First-principles data

| Crystal | Symmetry | Case | observed | Method | Remark | V/N [Å3/atom] |
|---|---|---|---|---|---|---|
| Mg₆SnP | Amm2, #38 | - | - | LDA | - | 22 |
| Ca₃Mg₂ | P4/mbm, #127 | - | - | SevenNet-l3i5 (machine-learned potential) | doubtful: it relaxed to a cell whose proportions differ from the given one's by over 8% | 35 |
| copper manganese arsenide (MnCuAs) | Pmm2, #25 | - | - | PBEsol | - | 14 |
| Ge₂SiC | P-4m2, #115 | under biaxial strain of -1% in the (001) plane | - | PBEsol | - | 16 |
| MgCuO₂ | Pmn2₁, #31 | - | - | MACE-MPA-0 (machine-learned potential) | - | 12 |
| AlCo₆P₄ | P-6m2, #187 | - | - | r2SCAN | - | 11 |
| 8H-zinc(II) sulfide | - | - | volume 19.71 Å³/atom (8-layer polytype, diffraction) | PET-MAD-S 1.6 (machine-learned potential) | - | 20 |
| Ni₃Cu₃Al₂ | P-4m2, #115 | under biaxial strain of -1% in the (110) plane | - | EAM (force field) | - | 13 |
| MgGdCo₄ | F-43m, #216 | - | - | PBEsol | not the ground state | 14 |
| ordered Zr₀.₅Ti₀.₅O₂ | I4₁/a, #88 | - | - | PET-OMat-S (machine-learned potential) | - | 11 |
| BiSbTe₃ | R3m, #160 | - | - | PET-OMat-S+D3(BJ) (machine-learned potential) | - | 33 |
| cubic trivanadium silicide | - | - | volume 13.15 Å³/atom (diffraction) | PET-OMat-S (machine-learned potential) | - | 13 |